Simulation summary

DFT-HSE06 predicts that hexagonal Y$_{2}$O$_{3}$ in P$\bar{3}$m1 has a computed widest band gap in the vicinity of the Fermi level of 5.750 eV and a computed electronic gap between occupied and empty levels of 5.750 eV. Experiment gives Y2O3 (Ia-3) a band gap of 5.6 eV (approximate value).
DFT-HSE06 gives a neutral oxygen vacancy (V$_{O}$) (site 1 of 10) in ordered Ta$_{1.5}$Nb$_{0.5}$O$_{5}$ in P1 (calculated in a cell of 28 atoms) a computed widest band gap in the vicinity of the Fermi level of 2.431 eV and a computed electronic gap between occupied and empty levels of 1.861 eV.
AM05 predicts that antimony incorporated on the tellurium sublattice (Sb$_{Te}$) (site 3 of 4) in BeZn$_{7}$Te$_{8}$ in Amm2 (12.5% Sb-doped) has a computed widest band gap in the vicinity of the Fermi level of 1.131 eV and a computed electronic gap between occupied and empty levels of 0.000 eV.
DFT-PBEsol predicts that boron incorporated on the silicon sublattice (B$_{Si}$) in ZrSiO$_{4}$ in I4$_{1}$/amd (on 1 of 8 sublattice sites) has a computed widest band gap in the vicinity of the Fermi level of 4.365 eV and a computed electronic gap between occupied and empty levels of 0.122 eV. Experimentally, undoped ZrSiO4 (body-centred tetragonal, I41/amd) has a band gap of 6.5 eV (approximate experimental value).
DFT-r2SCAN predicts that lanthanum incorporated on the strontium sublattice (La$_{Sr}$) in SrO$_{2}$ in Cmcm (on 1 of 12 sublattice sites) has a computed widest band gap in the vicinity of the Fermi level of 1.631 eV and a computed electronic gap between occupied and empty levels of 1.631 eV.
HISS predicts that NaLi$_{4}$NBr$_{2}$ in R$\bar{3}$m has a computed widest band gap in the vicinity of the Fermi level of 2.987 eV and a computed electronic gap between occupied and empty levels of 2.987 eV.
DFT-HSE06 gives a neutral O vacancy (site 3 of 3) in BiGaO3 in Pmc21 (30-atom cell) a computed widest band gap in the vicinity of the Fermi level of 2.091 eV and a computed electronic gap between occupied and empty levels of 2.091 eV.
DFT-HSE06 predicts that a neutral S interstitial in CdZn7S7Se in Pm (32-atom cell) has a computed widest band gap in the vicinity of the Fermi level of 2.496 eV and a computed electronic gap between occupied and empty levels of 2.496 eV.
DFT-HSE06 predicts that osmium incorporated on the iron sublattice (Os$_{Fe}$) in K$_{3}$NaFe$_{2}$O$_{8}$ in P$\bar{3}$m1 (on 1 of 4 sublattice sites) has a computed widest band gap in the vicinity of the Fermi level of 2.037 eV, a computed electronic gap between occupied and empty levels of 0.655 eV, a M$_{tot}$ per cell of 8 μ_B and a highest spin moment of any atom of 1.498 μ_B.
DFT-HSE06 predicts that ScAlO$_{3}$ perovskite in Pnma has a computed widest band gap in the vicinity of the Fermi level of 6.611 eV and a computed electronic gap between occupied and empty levels of 6.611 eV.
DFT-r2SCAN predicts that CaMgRuH$_{6}$ in F$\bar{4}$3m has a computed widest band gap in the vicinity of the Fermi level of 3.080 eV and a computed electronic gap between occupied and empty levels of 3.080 eV.
DFT-HSE06 gives BeZn$_{4}$Se$_{3}$Te$_{2}$ in Imm2 a computed widest band gap in the vicinity of the Fermi level of 2.132 eV and a computed electronic gap between occupied and empty levels of 2.132 eV.
DFT-HSE06 predicts that a neutral Se vacancy in Ge4SSeTe2 in R3m (32-atom cell) has a computed widest band gap in the vicinity of the Fermi level of 0.260 eV and a computed electronic gap between occupied and empty levels of 0.000 eV.
rVV10 predicts that a neutral native antimony interstitial (Sb$_{i}$) in SbTeI in C2/m (calculated in a cell of 36 atoms) has a computed widest band gap in the vicinity of the Fermi level of 0.342 eV and a computed electronic gap between occupied and empty levels of 0.000 eV. When undoped SbTeI (phase not stated) is measured, the optical gap is 1.28 eV (in the basal plane, light polarised E perpendicular to c).
r²SCANh gives arsenic incorporated on the oxygen sublattice (As$_{O}$) (site 3 of 3) in α-BaHfP$_{2}$O$_{8}$ (on 1 of 32 sublattice sites) a computed widest band gap in the vicinity of the Fermi level of 2.388 eV, a computed electronic gap between occupied and empty levels of 2.038 eV, a M$_{tot}$ per cell of 1 μ_B and a highest spin moment of any atom of 0.362 μ_B.
B1WC predicts that a neutral native magnesium interstitial (Mg$_{i}$) in RbMgIrCl$_{6}$ in P312 (calculated in a cell of 27 atoms) has a computed widest band gap in the vicinity of the Fermi level of 2.676 eV and a computed electronic gap between occupied and empty levels of 2.676 eV.
DFT-HSE06 predicts that a neutral Ga vacancy (next to 1 As and 3 Sb) in Ga4AlAs2Sb3 in Cm (30-atom cell) has a computed widest band gap in the vicinity of the Fermi level of 0.201 eV and a computed electronic gap between occupied and empty levels of 0.000 eV.
DFT (LDA) gives Al substituting for Zn in Zn4SeTe3 in P-43m (1 in 16) a computed widest band gap in the vicinity of the Fermi level of 0.865 eV and a computed electronic gap between occupied and empty levels of 0.000 eV.
DFT (LDA) gives the neutral hydrogen interstitial (H$_{i}$) in sulvanite-type Cu$_{3}$VSe$_{4}$ (calculated in a cell of 32 atoms) a computed widest band gap in the vicinity of the Fermi level of 0.655 eV and a computed electronic gap between occupied and empty levels of 0.000 eV.
HISS gives iodine incorporated on the sulfur sublattice (I$_{S}$) (site 4 of 4) in BiS$_{2}$ in C2/m (on 1 of 24 sublattice sites) a computed widest band gap in the vicinity of the Fermi level of 1.711 eV, a computed electronic gap between occupied and empty levels of 1.711 eV, a M$_{tot}$ per cell of 1 μ_B and a highest spin moment of any atom of 0.566 μ_B. In the lab, BiS2 (monoclinic high-pressure phase, C2/m) shows a band gap of 1.1 eV (powder, UV-Vis-NIR spectroscopy).
DFT-HSE06 gives a neutral Ag vacancy (site 1 of 2) in Ag2ZnCl4 in I-4 (35-atom cell) (remark: doubtful: a missing or small moment may come from starting with too little spin, or none) a computed widest band gap in the vicinity of the Fermi level of 3.950 eV and a computed electronic gap between occupied and empty levels of 0.000 eV.
r²SCAN+rVV10 predicts that cesium incorporated on the potassium sublattice (Cs$_{K}$) (10-fold site) in K$_{5}$PdO$_{2}$Br in P4/mmm (on 1 of 20 sublattice sites) has a computed widest band gap in the vicinity of the Fermi level of 0.669 eV and a computed electronic gap between occupied and empty levels of 0.669 eV.
DFT-r2SCAN predicts that a neutral native strontium interstitial (Sr$_{i}$) in SrSnS$_{3}$ in Cmcm (calculated in a cell of 30 atoms) has a computed widest band gap in the vicinity of the Fermi level of 0.456 eV and a computed electronic gap between occupied and empty levels of 0.000 eV.
DD-RSH-CAM predicts that LiCO$_{2}$ in P2$_{1}$/c has a computed widest band gap in the vicinity of the Fermi level of 9.007 eV and a computed electronic gap between occupied and empty levels of 9.007 eV.
DFT-HSE06 gives a neutral copper vacancy (V$_{Cu}$) in KThCuS$_{3}$ in Cmcm (calculated in a cell of 36 atoms) a computed widest band gap in the vicinity of the Fermi level of 2.536 eV, a computed electronic gap between occupied and empty levels of 0.286 eV, a M$_{tot}$ per cell of 1 μ_B and a highest spin moment of any atom of 0.312 μ_B. In the lab, undoped KThCuS3 (Cmcm) shows a band gap of 2.95 eV (optical measurement).
DFT-HSE06 gives stannite Cu$_{2}$HgSnSe$_{4}$ a computed widest band gap in the vicinity of the Fermi level of 0.293 eV and a computed electronic gap between occupied and empty levels of 0.293 eV. In the lab, it shows a band gap of 0.17 eV (tetragonal).
DSH predicts that InGaSe2 in Pmm2 has a computed widest band gap in the vicinity of the Fermi level of 1.818 eV and a computed electronic gap between occupied and empty levels of 1.818 eV.
HSEsol predicts that Mn substituting for Y in 2H-YCuO2 in P63/mmc (1 in 8) has a computed widest band gap in the vicinity of the Fermi level of 1.938 eV, a computed electronic gap between occupied and empty levels of 1.610 eV, a M$_{tot}$ per cell of 4 μ_B and a highest spin moment of any atom of 3.869 μ_B. In experiments on undoped YCuO2 (phase not stated), the optical gap is 3.5 eV.
DFT-HSE06 predicts that carbon incorporated on the phosphorus sublattice (C$_{P}$) (site 5 of 6) in GaAl$_{6}$NP$_{6}$ in Cm (on 1 of 18 sublattice sites) has a computed widest band gap in the vicinity of the Fermi level of 1.496 eV and a computed electronic gap between occupied and empty levels of 0.000 eV.
SOGGA gives Ba$_{2}$LaNbO$_{6}$ in C2/m a computed widest band gap in the vicinity of the Fermi level of 3.126 eV and a computed electronic gap between occupied and empty levels of 3.126 eV.
DFT (LDA) gives bromine incorporated on the sulfur sublattice (Br$_{S}$) (site 2 of 3) in SnGeS$_{3}$ in P2$_{1}$/c (on 1 of 24 sublattice sites) (remark: doubtful) a computed widest band gap in the vicinity of the Fermi level of 0.435 eV. Measurements on undoped SnGeS3 (P21/c) find a band gap of 2.23 eV.
DFT-HSE06 gives lead incorporated on the yttrium sublattice (Pb$_{Y}$) (site 2 of 2) in Gd$_{3}$YO$_{6}$ in R$\bar{3}$ (on 1 of 4 sublattice sites) a computed widest band gap in the vicinity of the Fermi level of 2.733 eV, a computed electronic gap between occupied and empty levels of 1.094 eV, a M$_{tot}$ per cell of 85 μ_B and a highest spin moment of any atom of 6.923 μ_B.